DFT results

Formula, Space group, System, Theory, Remark, Result, lab value
Ga5Al3Sb8, Cm, -, r²SCAN, -, computed widest gap near the Fermi level 0.717 eV; computed gap between filled and empty levels 0.717 eV, -
barium lead tin oxide BaPbSn2O6, Pmm2, "neutral vacancy on the O sublattice (site 4 of 4), 40-atom host supercell", DD-PBE0, -, computed widest gap near the Fermi level 1.789 eV; computed gap between filled and empty levels 1.789 eV, -
ZnAlPS, R3m, -, HSE, -, computed widest gap near the Fermi level 3.022 eV; computed gap between filled and empty levels 3.022 eV, -
monoclinic manganese metagermanate, -, "Sb atom occupying a Ge lattice site, 1 out of 8", HSE, not the ground state; doubtful, computed widest gap near the Fermi level 1.395 eV, -
zinc telluride, P6422, "Ti atom occupying a Zn lattice site, 1 out of 12", DD-PBE0, -, computed widest gap near the Fermi level 0.477 eV; computed gap between filled and empty levels 0.477 eV; net spin moment of the cell 2 μB; largest spin moment on one atom 1.595 μB, undoped ZnTe (F-43m): band gap 2.26 eV (298 K)
YbCrO3, Pnma, "S substituting for O (5-fold site), 1 in 24", mTASK, 4f levels left out; 4f moments left out, computed widest gap near the Fermi level 1.577 eV; computed gap between filled and empty levels 1.577 eV, -
gallium aluminum antimonide GaAlSb2, Pmm2, "Cd atom occupying a Ga lattice site (site 3 of 3), 1 out of 6", LDA, -, computed widest gap near the Fermi level 0.256 eV; computed gap between filled and empty levels 0.000 eV, -
wolframite-type indium vanadate, -, "Ni atom occupying a vanadium lattice site, 1 out of 4", r²SCAN, -, computed widest gap near the Fermi level 1.149 eV; computed gap between filled and empty levels 0.000 eV, -
bismuth selenobromide, -, "neutral vacancy on the Bi sublattice in a sheet, 36-atom host supercell", HSE, -, computed widest gap near the Fermi level 1.323 eV; computed gap between filled and empty levels 0.874 eV; net spin moment of the cell 3 μB; largest spin moment on one atom 0.525 μB, -
Mg2Ac4Ni2O11N, Pm, near pair, CAM-B3LYP, doubtful, computed widest gap near the Fermi level 4.569 eV, -
alpha-osmium tetraphosphide, -, -, optB86b-vdW, -, computed widest gap near the Fermi level 0.656 eV; computed gap between filled and empty levels 0.656 eV, "band gap 0.4 eV (r, CdP4 type, powder, 300 to 500 K, thermal gap, twice the resistivity activation energy, resistivity vs temperature)"
zinc indium aluminum oxide Zn2In3AlO8, R-3m, "neutral antisite Al on the Zn sublattice, 28-atom host supercell", HSE, -, computed widest gap near the Fermi level 2.925 eV; computed gap between filled and empty levels 0.000 eV, -
CuCNS, P63mc, "Re atom occupying a Cu lattice site, 1 out of 8", HSE, -, computed widest gap near the Fermi level 1.490 eV; computed gap between filled and empty levels 1.490 eV, undoped CuCNS (P63mc): band gap 3.6 eV
K5PdO2Br, P4/mmm, "neutral antisite Br on the Pd sublattice, 36-atom host supercell", HSE, -, computed widest gap near the Fermi level 1.313 eV; computed gap between filled and empty levels 0.000 eV; net spin moment of the cell 1 μB; largest spin moment on one atom 0.022 μB, -
Ag2SbAlS4, P1, -, rev-vdW-DF2, -, computed widest gap near the Fermi level 1.077 eV; computed gap between filled and empty levels 1.077 eV, -
rubidium potassium aluminum fluoride RbKAlF5, Pmmm, "O atom occupying a F lattice site (2-fold site), 1 out of 20", LC-ωPBE, doubtful, computed widest gap near the Fermi level 9.763 eV, -